[GGA-PBE] Cu3Al5 in Pm, -2.4% biaxial strain in the (001) plane: maximum first-shell Al–neighbour separation r_max = 3.045 Å, out-of-plane strain normal to (001) = 2.872 %
[GFN1-xTB (tight binding)] wurtzite BeTe, (0001) in-plane biaxial strain of -0.75%: atomic volume = 21.2 Å3/atom
[GGA-PBE] InN in F-43m, -1.6% biaxial strain in the (001) plane (remark: without LO-TO splitting): highest-frequency Γ mode without LO–TO splitting = 452 cm-1; vs experiment: InN (F-43m): highest zone-centre phonon 457 cm⁻¹ (film, Raman scattering)
[LDA] Y2Zn17 in R-3m, +1.2% uniaxial strain along [0001]: density of states within about 0.4 eV of the Fermi energy = 0.232 states/eV per atom
[GGA-PBEsol] rhombohedral La2ZnTiO6 in R-3, #148, (0001) in-plane biaxial strain of -2%: hole eff. mass (directional harmonic avg.) = 0.836 m0, strain energy Es = 10.82 meV/atom, half-trace of the in-plane stress tensor (compression negative) = -6.998 GPa
[revPBE] orthorhombic ordered PbS0.5Se0.5 in Pmm2, #25 (remark: doubtful): electron band mass = 0.15 m0
[MACE-MPA-0 (machine-learned potential)] MnMoPAs in P3m1 (remark: not the ground state): lowest ω_opt(Γ) (< 0 if imaginary) = 173.9 cm-1
[r²SCAN] rhombohedral MnCo3Ni in R3m, #160, under 2 GPa pressure: density of states within about 0.2 eV of the Fermi energy = 0.910 states/eV per atom, spin polarization ratio near the Fermi energy = -51.21 %, largest atomic spin magnetic moment = 2.739 μ_B
[r2SCAN+rVV10] tetragonal NiS in P4/nmm, #129 (remark: doubtful: it includes the strain energy of another functional's geometry): E_f = -0.40 eV per atom; vs experiment: NiS (millerite, R3m): formation enthalpy -82 kJ/mol (298.15 K)
[GGA-PBEsol] cubic Ca6SnSiN2 in Fm-3m, #225: atomic volume = 22.0 Å3/atom
[GGA-PBE] LiI in P63mc, +2.4% biaxial strain in the (0001) plane, other dimensions held: mean nearest-neighbor separation = 2.825 Å, shortest I–neighbor distance in the first coordination shell = 2.825 Å, maximum first-shell I–neighbour separation r_max = 2.838 Å
[GGA-PBE] trigonal GeTa2C2Sn in P3m1, #156, (0001) in-plane biaxial strain of -0.5%: density of states within about 0.2 eV of the Fermi energy = 0.505 states/eV per atom, strain energy Es = 0.527 meV/atom, half-trace of the in-plane stress tensor (compression negative) = -1.118 GPa
[PET-MAD-S 1.6 (machine-learned potential)] tetragonal ordered Hf0.5Zr0.5O2 in P-4m2, #115, (001) in-plane biaxial strain of -0.75%: strain energy Es = 2.336 meV/atom, half-trace of the in-plane stress tensor (compression negative) = -4.500 GPa
[WC] hexagonal Fe7Sn4 in P-6m2, #187: magnetic moment per atom = 1.37 μB/atom
[r²SCAN] hexagonal W2MoC3 in P-6m2, #187, uniaxial strain ∥ [11-20]: +1%: atomic volume = 10.5 Å3/atom
[GFN1-xTB (tight binding)] InGa2P3 in I-4m2: atomic volume = 23.4 Å3/atom